Computed values

Calculations on LaIr2Si2 [I4/mmm] with DFT (PBEsol) yield a ρ_calc of 11.16 g/cm3, an average distance from each atom to its closest neighbor of 2.564 Å, a length of lattice vector a of 4.104 Å, a unit cell dimension c of 10.24 Å and an average distance from the Ir site to its 4 nearest neighbors of 2.411 Å. Experiment gives LaIr2Si2 (I4/mmm) a = 4.094, c = 10.248 Å (diffraction).